When Au3In2Ag (C2/m) is calculated with GGA-PBEsol, the volume is 19 Å³ per atom.
When cubic strontium titanate (Pm-3m, cubic) (+1% axial strain in the [111] direction) is calculated with GGA-PBE (remark: doubtful: it includes the strain energy of another functional's geometry), the energy relative to the unstrained cell is -3.284 meV/atom.
We ran r²SCAN on kyanite (Al2SiO5) (3 GPa) and found that its hole mass (harmonic mean over directions) is 2.333 m_e.
When TiRu3O8 (C2/m, monoclinic) (-1% axial strain in the [001] direction) is calculated with DFT-LDA, the calculated band gap is 0.0 eV.
When TiVO4 (I-4m2, tetragonal) (+1.2% axial strain in the [001] direction) is calculated with GGA-PBEsol, the calculated band gap is 0.0 eV.
When Mg2HfZrO6 (P4/mmm) is calculated with DFT-LDA (remark: doubtful), the hole mass (harmonic mean over directions) is 1.606 m_e.
When TiSn2S6 (P-3m1) (+0.8% biaxial strain in the (0001) plane) is calculated with PBE+D3(BJ), the hole mass (harmonic mean over directions) is 0.868 m_e, the energy relative to the unstrained cell is 1.214 meV/atom and the mean in-plane stress, positive in tension is 1.224 GPa.
We ran r²SCAN on Nb5CN4 (R-3m) and found that its density of states within about 0.2 eV of the Fermi level is 0.399 states/eV per atom.
When a sheet of AlCl3 is calculated with r²SCAN (remark: doubtful), the hole mass (harmonic mean over directions) is 1.924 m_e.
When ordered Hf0.5Ti0.5O2 (Pmn2_1, orthorhombic) (under biaxial strain of +0.75% in the (001) plane) is calculated with GGA-PBEsol, the calculated smallest direct gap is 3.484 eV.
When RuCu9Al2 (P-3m1, trigonal) (10 GPa) is calculated with r2SCAN+rVV10, the density of states within about 0.4 eV of the Fermi level is 0.435 states/eV per atom.
We ran GGA-PBEsol on CaMgGe2Si2 (R3m, rhombohedral) (uniaxially strained by -4.5% along [1-100], zero transverse strain) and found that its calculated band gap is 0.0 eV.
When ordered Sn0.5Si0.5O2 (F-43m, cubic) is calculated with GGA-PBEsol, the shear modulus (Hill average) is 22.26 GPa, the Young's modulus (Hill average) is 62.64 GPa, the elastic constant C11 is 126.6 GPa, the elastic constant C12 is 104.5 GPa and the elastic constant C44 is 35.48 GPa.
When CdAl4 (R-3m) (+2% uniaxial strain along [11-20]) is calculated with r²SCAN (remark: doubtful), the density of states within about 0.2 eV of the Fermi level is 0.399 states/eV per atom.
When CsPb2Cl5 (I4/mcm, tetragonal) (3 GPa) is calculated with GGA-PBEsol, the hole mass (harmonic mean over directions) is 1.502 m_e.
When Cd3Mg4S4Se3 (R3m, rhombohedral) is calculated with GGA-PBEsol, the volume is 25 Å³ per atom.
We ran HSEsol on a two-dimensional (2D) nanosheet of In2PbGeI2 (remark: doubtful: this k-mesh is coarse for a metal) and found that its work function is 5.1 eV.
We ran DFT-LDA on cubic perovskite rubidium germanium bromide (remark: without LO-TO splitting) and found that its highest zone-center phonon frequency is 93 cm⁻¹.
We ran DFT-LDA on cesium cadmium fluoride (Pm-3m, cubic) (lattice fixed to that of CsMgF3) and found that its calculated band gap is 3.6 eV.
We ran DFT-LDA on Ti (P6/mmm) and found that its volume is 16 Å³ per atom. In the lab, Ti (P63/mmc) shows a volume of 17.66 Å³/atom (diffraction).
We ran PBE+D3(BJ) on ordered In0.5Ga0.5Se (P6_3mc, hexagonal) (under biaxial strain of -1% in the (0001) plane) and found that its strain normal to the (0001) plane is 0.561 %.
When zinc-blende AlAs (F-43m) (+1.5% biaxial strain in the (001) plane, other dimensions held) is calculated with GFN1-xTB (tight binding), the energy relative to the unstrained cell is 4.249 meV/atom and the mean in-plane stress, positive in tension is 2.009 GPa.
We ran GGA-PBE on In5As2Sb3 (R3m) and found that its volume is 34 Å³ per atom.
When MgHfB4 (Pmmm, orthorhombic) is calculated with SCAN, the density of states within about 0.2 eV of the Fermi level is 0.204 states/eV per atom.
When KScZr2O6 (Amm2, orthorhombic) is calculated with GGA-PBE, the mean electron effective mass is 1.72 electron masses.
We ran PET-OMAD-S (machine-learned potential) on In2GaP2As (Imm2, orthorhombic) and found that its formation energy is -0.2 eV per atom.
We ran PBE+SOC on SrScCu10 (P6/mmm, hexagonal) (16 GPa) and found that its calculated band gap is 0.0 eV.
When ordered Cu2Sb0.5As0.5 (P4mm, tetragonal) (+1% axial strain in the [100] direction) is calculated with PET-OMAD-S (machine-learned potential), the energy relative to the unstrained cell is 0.444 meV/atom and the uniaxial stress, positive in tension is 0.992 GPa.
When a two-dimensional (2D) nanosheet of lithium tetrachloroaluminate is calculated with GGA-PBE, the mean in-plane Young's modulus of the sheet is 28.67 N/m.
We ran DFT-LDA on PbHgSTe (Pmm2, orthorhombic) and found that its density of states within about 0.2 eV of the Fermi level is 0.072 states/eV per atom, its shear modulus (Hill average) is 17.43 GPa, its Young's modulus (Hill average) is 44.76 GPa, its Poisson's ratio (Hill average) is 0.284, its longitudinal speed of sound in a polycrystal is 2.606 km/s and its transverse speed of sound in a polycrystal is 1.432 km/s.
We ran GGA-PBEsol on ordered Ta0.25Nb0.75P (C2, monoclinic) (+3% biaxial strain parallel to (010), zero out-of-plane strain) and found that its calculated band gap is 0.0 eV.
When ordered PbS0.5Se0.5 (R-3m, rhombohedral) is calculated with GGA-PBEsol, the formation energy is -0.6 eV per atom.